Simulation summary

- Pb2SnS3 (space group Pmmn), biaxially strained by +1% in the (001) plane, cell otherwise fixed: sX-LDA calculated smallest direct gap 0.923 eV
- Ag2GeS3 (space group Cc), (001) plane strained biaxially by -1.5%: optB86b-vdW calculated smallest direct gap 0.315 eV [experiment: unstrained Ag2GeS3 (Cmc21): smallest direct gap 2.13 eV (powder, UV-vis diffuse reflectance)]
- ScSiSe3 (space group R-3), +1.5% biaxial strain in the (0001) plane: vdW-DF-cx calculated smallest direct gap 1.409 eV
- silicon tetrachloride (space group I-43m), under an applied pressure of 1.5 GPa: DFT-LDA calculated smallest direct gap 5.438 eV
- MgHgZn2TeSe3 (space group Cm): HSE calculated smallest direct gap 1.744 eV, hole mass (harmonic mean over directions) 0.303 m_e
- C2H7N3O2 (space group P-1): HSE06+D3 calculated smallest direct gap 5.226 eV, hole mass (harmonic mean over directions) 3.560 m_e
- cubic indium germanate, (111) plane strained biaxially by +1.5%: SCAN+rVV10 calculated smallest direct gap 1.928 eV [experiment: unstrained In2Ge2O7 (C2/m): band gap 4.43 eV]
- molybdenum trisulfide (space group Pnma), (001) plane strained biaxially by +1.2%: r2SCAN+rVV10 calculated smallest direct gap 1.368 eV
- 21H-SiC (space group P3m1), -3% biaxial strain in the (0001) plane: HSE calculated smallest direct gap 3.671 eV [experiment: unstrained SiC (cubic, F-43m): smallest direct gap 6.0 eV (300 K)]
- ZnO (space group F-43m), +3.38% shear strain between [110] and [001]: DD-RSH-CAM (remark: doubtful: differences from other cells or methods may come from unequal k-meshes, smearings or other settings) calculated smallest direct gap 3.153 eV, median energy of the optical transitions 10.24 eV [experiment: unstrained ZnO (zinc blende, F-43m): band gap 3.27 eV]
- zinc tin antimonide (space group I-42d), +1.5% uniaxial deformation along [100]: r²SCAN (remark: doubtful: the gap is so narrow that the bands may be crossed or inverted) calculated smallest direct gap 0.114 eV [experiment: unstrained ZnSnSb2 (I-42d): band gap 0.4 eV]
- LuHfNO2 (space group Imma), under an applied pressure of 2.5 GPa: HSE06@PBE calculated smallest direct gap 1.876 eV
- C7H9NO2S (space group P1), +0.75% biaxial strain in the (100) plane: rVV10 (remark: doubtful: the cell isn't fully relaxed) calculated smallest direct gap 3.966 eV
- SnSSe (space group C2/m): optB88-vdW calculated smallest direct gap 1.071 eV
- SiH2Br2 (space group C2/c), at 2 GPa: HSE06+D3 calculated smallest direct gap 6.028 eV
- MgZn3Po4 (space group P-43m): HSE calculated smallest direct gap 0.707 eV, hole mass (harmonic mean over directions) 0.109 m_e, shear modulus (Hill average) 16.40 GPa, Young's modulus (Hill average) 43.00 GPa, elastic constant C11 52.40 GPa, elastic constant C12 30.62 GPa
- AgCd2GaS4 (space group Pmn21), -4.5% biaxial strain in the (001) plane: HSE calculated smallest direct gap 2.083 eV [experiment: unstrained AgCd2GaS4 (orthorhombic, Pmn21): optical gap 2.15 eV (300 K)]
- Sb4As2TeS3 (space group Cm): HSE06+D3 calculated smallest direct gap 0.616 eV
- MgZn3S3Te (space group P3m1), [0001], [1-100] shear strain component = +2.25%: PBEsol0 calculated smallest direct gap 1.907 eV
- rhombohedral BiFeO3 (space group R3c): HSE calculated smallest direct gap 3.333 eV, largest spin moment on one atom 4.118 μB [experiment: ordered moment 3.8 μB (for Fe, approximate)]
- Ga2Al2NP3 (space group P3m1): MS-B86bl calculated smallest direct gap 0.445 eV
- delta-gallium selenide: HSE06+D3 calculated smallest direct gap 1.914 eV [experiment: GaSe (P63mc): band gap 2.3 eV (film, 3 layers, 77 K, scanning tunnelling spectroscopy)]
- antifluorite dimagnesium carbide, -1% uniaxial deformation along [111]: GGA-PBEsol calculated smallest direct gap 1.486 eV
- barium titanate (space group Amm2): QSGW calculated smallest direct gap 5.076 eV [experiment: BaTiO3 (tetragonal, P4mm): smallest direct gap 3.13 eV (single crystal, 298 K, from k^2 extrapolation, optical absorption edge)]